Computed values

Calculations on Li₂NiBr₅ (space group Cm) (-0.8% biaxial strain in the (010) plane) with PBEsol yield a maximum spin magnetic moment on a single atom of 0.265 Bohr magnetons, an energy relative to the unstrained structure of 0.239 meV per atom and an average in-plane stress (tensile positive) of -0.171 GPa.

Calculations on In₃B₂PAs₄ (space group Imm2) with PBEsol yield a near-Fermi-level density of states (DOS, window half-width ≈ 0.2 eV) of 0.084 states/eV per atom.

Calculations on NbAl₆ (space group C2/m) (+1.6% uniaxial strain along [001]) with r2SCAN yield a V/N of 16.5 Å3/atom.

Calculations on CsSbTe₂ (space group R3m) (+1.2% shear strain between [0001] and [11-20]) with TASK yield a me* of 0.20 m_e.

Calculations on Mn₅B₂Sn (space group I4/mcm) with SCAN+rVV10 (remark: doubtful: it includes the strain energy of another functional's geometry) yield an E_f of -0.11 eV atom⁻¹.

With PBEsol, we obtain for La₂Pd₂Cu (space group C2/m) a V/N of 22.1 Å3/atom.

Calculations on ZrTi₂MoZn₂ (space group Cmmm) (-3% uniaxial strain along [001]) with r2SCAN yield a computed energy gap of 0.00 eV.

Calculations on a two-dimensional crystal of ordered Sn₀.₅Ge₀.₅Bi₂Se₄ with MACE-MPA-0 (machine-learned potential) yield an E_f of -0.36 eV atom⁻¹.

Calculations on Zr₂VNi₄Si₄ (space group Imm2) with MACE-MPA-0 (machine-learned potential) yield an E_f of -0.76 eV atom⁻¹.

With PBEsol, we obtain for Sr2RuAlO6 (space group Fm-3m) (remark: not the ground state) a computed energy gap of 0.00 eV.

Calculations on Sc₄PtPd₂Zn (space group R3̄m) with LDA (remark: doubtful: it includes the strain energy of another functional's geometry) yield an E_f of -0.86 eV atom⁻¹.

With GW (G₀W₀@PBEsol), we obtain for Sn₄Se₃SC₄N₄F₄ (space group Pm) (+0.75% biaxial strain in the (001) plane) a computed Eg (direct) of 4.181 eV.

With r²SCAN+SOC, we obtain for ordered Si₀.₅Sn₀.₅ (space group F4̄3m) an E_f of 0.16 eV atom⁻¹.

With PBEsol, we obtain for ordered ZnS₀.₅Se₀.₅ (space group R3m) a reciprocal of the direction-averaged inverse hole effective mass of 0.279 m_e.

Calculations on ScZn₄As₂ (space group P4₂/mnm) with MACE-MPA-0 (machine-learned potential) yield a V/N of 18.4 Å3/atom.

With LDA, we obtain for HgMgSe2 (space group Pmmn) (remark: doubtful) an index of refraction at 589 nm of 3.124 and an imaginary refractive index (589 nm) of 1.841.

Calculations on Cd2AlNS2 (space group Cmc21) with r²SCAN+rVV10 yield a computed energy gap of 1.98 eV.

With Stillinger-Weber (force field), we obtain for CdHgSTe (space group P3m1) (+1.5% biaxial strain in the (11-20) plane) an energy relative to the unstrained structure of 3.368 meV per atom and an average in-plane stress (tensile positive) of 1.226 GPa.

Calculations on Mo₃S₄Se₂ (space group Cm) (-1.5% biaxial strain in the (001) plane) with HSE06+D3 yield a computed energy gap of 1.46 eV.

Calculations on MgCd₂Sn₂O₅ (space group Cm) (on the lattice of MgCd2Zn2O5) with PBEsol yield a near-Fermi-level density of states (DOS, window half-width ≈ 0.2 eV) of 0.109 states/eV per atom.

Calculations on IrGa (space group P6₃/mmc) with rSCAN yield an E_f of -0.23 eV atom⁻¹. In the lab, IrGa (Pm-3m) shows a formation enthalpy of -86.6 kJ/mol, or -0.449 eV per atom (give or take 0.019, by direct synthesis calorimetry).

With SevenNet-0 (machine-learned potential), we obtain for Ca₂N₂S (space group C2/c) (remark: doubtful) a V/N of 17.6 Å3/atom.

Calculations on ordered Y₂Si₂.₅Ge₀.₅ (space group C2/m) (-1% uniaxial strain along [001]) with BEEF-vdW yield a computed energy gap of 0.00 eV.

With PET-OMat-S (machine-learned potential), we obtain for RbTaCl₆ (space group C2/m) (remark: without LO-TO splitting) a top zone-centre optical mode of 362 cm^-1.